Calculated properties

r2SCAN gives OsAcRb2O6(1 1 0) surface [Fm-3m] (6.1 Å thick layer) a surface energy γ of 0.8 J m-2.
r2SCAN predicts that ordered K0.5Na0.5LiTiCrSe4 [C2/m] (remark: doubtful: the run may have ended in a false, metastable or unconverged electronic or spin state) has an average DOS within approximately ±0.4 eV of the Fermi level of 0.280 states/eV per atom and a near-EF spin polarization of 97.82 %.
r2SCAN predicts that MnGa [R-3m] has a unit cell dimension a of 12.68 Å and a lattice parameter c of 7.973 Å. As measured, it has a = 12.605, c = 8.042 Å (single crystal, single-crystal X-ray diffraction).
r2SCAN gives a neutral Y vacancy defect in Ga12PdY4 [Im-3m] (34-atom supercell, referenced to the pure elements) (remark: doubtful) a formation enthalpy of 3.5 eV.
HSE03+SOC gives MoW2Ta [Fm-3m] an average DOS within approximately ±0.2 eV of the Fermi level of 0.332 states/eV per atom and an avg. Fermi velocity vF of 8.030 10⁵ m/s.
PBEsol predicts that a neutral Rh vacancy (site 2 of 4) in Rh8Pt3 [C2/m] (33-atom cell, Rh-rich) has a formation enthalpy of 1.5 eV.
LDA predicts that Fe2Ti4As3 [Amm2] has an average DOS within approximately ±0.4 eV of the Fermi level of 0.885 states/eV per atom, a near-EF spin polarization of -15.03 % and a largest local magnetic moment (spin contribution) of 1.249 μB.
HSE06 predicts that ordered InP0.5As0.5 [P4/mmm] (remark: doubtful: it includes the strain energy of another functional's geometry) has a formation enthalpy of 0.0 eV/atom.
HSE06 gives a (110)-oriented film of Al2Pd (~15 Å thick, outermost Al replaced by Ga) a workfunction of 4.5 eV.
SevenNet-0 (machine-learned potential) gives Ge incorporated on the Nb sublattice in A15 IrNb3 (1 out of 24) a substitutional energy of 0.5 eV.
HSE06 predicts that Pb substituting for As (site 2 of 5) in BeAs2 [C2/c] (1 in 16) (remark: doubtful: it includes the strain energy of another functional's geometry) has a substitutional energy of 1.8 eV.
HSE06 gives Lu2O2Se [P63/mmc] a calculated widest DOS gap near the Fermi level EF of 3.009 eV and a calculated E_gap (HOMO-LUMO) of 3.009 eV.
HSE06 gives TaHfSi2C4 [P3m1] a calculated band gap of 0.0 eV.
r2SCAN predicts that Ni incorporated on the Ag sublattice (8-fold site) in CuAg4Mg5 [P4/mmm] (1 out of 16) has an average DOS within approximately ±0.4 eV of the Fermi level of 0.279 states/eV per atom.
B3LYP gives ordered Sn0.75Ge0.25Te0.625Se0.375 [Immm] (remark: doubtful: it includes the strain energy of another functional's geometry) an energy of mixing ΔE_mix (reference states: Sn3GeTe4 and Sn3GeSe4, both in space group P4/mmm) of 9.416 meV/atom.
vdW-DF3-opt1 predicts that Ca2Nb2O7 [C2/m] has an electron effective mass m* of 2.20 m₀.